Tl3TaSe4 (space group #217) / DFT-PBE / average volume per atom: 32.8 Å3/atom
CaAl2HfO6 (space group #155), under 10 GPa / CHGNet 0.3.0+D3(BJ) (machine-learned potential) / average volume per atom: 9.4 Å3/atom
diamond cubic Si (space group Fd-3m) / DFT (LDA) / average volume per atom: 19.6 Å3/atom; vs experiment: volume = 20.02 Å³/atom (298 K, diffraction)
InGaP2 (space group P3m1) / GFN1-xTB (tight binding) / average volume per atom: 24.2 Å3/atom
Au3PdSn4 (space group #10) / DFT-PBE / average volume per atom: 23.0 Å3/atom
Ti5CN4 (space group #166) / GFN1-xTB (tight binding) / average volume per atom: 9.3 Å3/atom
AgLi3H8N4 (space group #82), under biaxial strain of +3% in the (001) plane / MACE-MPA-0+D3(BJ) (machine-learned potential) / average volume per atom: 9.0 Å3/atom
Mo2SiGe3 (space group Pm), at 15 GPa / DFT-PBEsol / average volume per atom: 14.1 Å3/atom